Simulation summary

Li2ZnSiS2Te2 (No. 5); SG4; cell volume per atom 22.7 Å3/atom
Na2Ta2Se3S (No. 156), (0001) in-plane biaxial strain of +2%; LDA; cell volume per atom 19.1 Å3/atom
PtCuPO2 (No. 36); r2SCAN; cell volume per atom 13.3 Å3/atom
Ta3Sb4 (No. 139); r2SCAN; cell volume per atom 20.8 Å3/atom
Bi3Se4 (No. 166), under an applied pressure of 2 GPa; rev-vdW-DF2; cell volume per atom 27.8 Å3/atom [expt.: Bi3Se4 (R-3m) at ambient pressure: volume 29.67 Å³/atom (diffraction)]
Sr2CoGe (No. 160), +1% [0001] uniaxial strain; PBEsol; cell volume per atom 30.2 Å3/atom
Mg2AgAlTe4 (I-42m), -1.5% biaxial strain in the (100) plane; BEEF-vdW; cell volume per atom 33.1 Å3/atom
LaYFe2CGe2 (No. 8), +0.5% [100] uniaxial strain; PET-OMat-S (machine-learned potential); cell volume per atom 17.3 Å3/atom
Nb8Mo6FeNi (Fmmm), at 6 GPa; PET-MAD-S 1.6 (machine-learned potential); cell volume per atom 15.6 Å3/atom
C6H6IN (No. 11); r2SCAN+D3(BJ); cell volume per atom 11.7 Å3/atom
In4NPAs2 (No. 115); BEEF-vdW; cell volume per atom 25.3 Å3/atom
K2AuCuSe2 (C2/m), +0.75% biaxial strain in the (010) plane; r2SCAN; cell volume per atom 31.5 Å3/atom
GdCoGe3 (No. 65); HSE06; cell volume per atom 18.3 Å3/atom
TaNbPt (No. 129); MS-B86bl; cell volume per atom 16.9 Å3/atom
ZrNi8 (No. 139), FM spin arrangement; PBEsol; cell volume per atom 11.4 Å3/atom
HgZn7S7Se (No. 156); r2SCAN; cell volume per atom 20.6 Å3/atom
Sr2In6Ga (P-3m1); HSE06; cell volume per atom 27.6 Å3/atom
SrPdSn2 (No. 63); OFR2; cell volume per atom 25.7 Å3/atom
SiCl4 (No. 217); HSE06+D3 (remark: doubtful: two programs disagree under rev-vdW-DF2); cell volume per atom 36.6 Å3/atom
ZnSnSCl2 (No. 63), +1.6% [001] uniaxial strain; r2SCAN+rVV10; cell volume per atom 22.5 Å3/atom
Mg3Hg2SeTe4 (R3m), -1% biaxial strain in the (0001) plane; HSE06; cell volume per atom 32.5 Å3/atom
Y2NiZn (No. 123); HSE06; cell volume per atom 21.1 Å3/atom
C6H4S4 (P-1), at 1 GPa; rVV10; cell volume per atom 13.3 Å3/atom [expt.: C6H4S4 (P-1) at ambient pressure: volume 14.46 Å³/atom (100 K, diffraction)]
ZnBe2S2Se (No. 21); PET-OMAD-S (machine-learned potential); cell volume per atom 15.3 Å3/atom
Cd3Be2Te5 (No. 160); SevenNet-l3i5 (machine-learned potential); cell volume per atom 31.0 Å3/atom
Ca8Hg6AlCd (No. 65); r2SCAN; cell volume per atom 26.6 Å3/atom
Co4AuSn5 (No. 123); PBEsol; cell volume per atom 16.3 Å3/atom
CdHgOTe (No. 81), (001) in-plane biaxial strain of -1.5%; MACE-MPA-0+D3(BJ) (machine-learned potential); cell volume per atom 24.3 Å3/atom
C7H6N2O8 (No. 5); r2SCAN+D3(BJ); cell volume per atom 9.6 Å3/atom [expt.: volume 10.34 Å³/atom (293 K, diffraction)]
H2CdF4 (C2/m), at 2.5 GPa; LDA; cell volume per atom 9.0 Å3/atom
CsInBr3 (No. 148); SevenNet-l3i5 (machine-learned potential); cell volume per atom 39.6 Å3/atom
CaAuGa6 (No. 123); PBEsol; cell volume per atom 19.6 Å3/atom